DFT results

| crystal | space group | experiment | functional | volume [Å³ per atom] |
|---|---|---|---|---|
| CaZr(BO3)2 | R-3 | - | r2SCAN meta-GGA | 11.3 |
| Co6Al5Si | Cmmm, #65 | - | r2SCAN meta-GGA | 11.2 |
| Ti2NbBi | P4/mmm, #123 | - | r2SCAN meta-GGA | 18.9 |
| Ca10V6O25 | P-6 | - | r2SCAN meta-GGA | 14.3 |
| Rb3ThF7 | Cm, #8 | - | r2SCAN meta-GGA | 22.1 |
| Ga4Cr2O9 | P-3c1, #165 | - | r2SCAN meta-GGA | 9.7 |
| tsumoite (BiTe) | - | volume 33.94 Å³/atom (diffraction) | r2SCAN+rVV10 | 34.9 |
| MoPd7 | P4/mmm, #123 | - | r2SCAN meta-GGA | 14.8 |
| Sr2GaIrO6 | C2/m, #12 | - | r2SCAN meta-GGA | 11.9 |
| PtAs | P63/mmc, #194 | - | r2SCAN meta-GGA | 17.8 |
| Tm4ZrN5 | C2/m | - | r2SCAN meta-GGA | 13.2 |
| beta-Mg3As2 | - | Mg3As2 (Pn-3m): volume 22.70 Å³/atom (diffraction) | HSE06 hybrid DFT | 21.2 |
| Sc3As2Te | C2/m, #12 | - | r2SCAN meta-GGA | 22.1 |
| Ni(BF4)F | C2/c | - | r2SCAN+U | 11.6 |
| CaLu2Te4 | P2/m | - | r2SCAN+rVV10 | 32.9 |
| Hf3GeN | Cmcm | - | r2SCAN meta-GGA | 16.1 |
| GaAl2Te3 | C2/m, #12 | - | HSE06 hybrid DFT | 34.3 |
| HgCdSe2 | P-4m2 | - | r2SCAN+rVV10 | 28.7 |
| Ag3PS4 | Pmn21, #31 | volume 21.32 Å³/atom (diffraction) | HSE06 hybrid DFT | 22.0 |
| Sc3Mg13 | Amm2, #38 | - | r2SCAN meta-GGA | 22.8 |
| Mg2Zn3Sn2 | R3m, #160 | - | r2SCAN+rVV10 | 20.3 |
| MnFe2B4 | Immm, #71 | - | r2SCAN meta-GGA | 7.9 |
| SmSF | P4/nmm, #129 | volume 17.18 Å³/atom (diffraction) | r2SCAN+rVV10 | 17.1 |
| NaVO2 | R-3m, #166 | - | r2SCAN+U | 10.4 |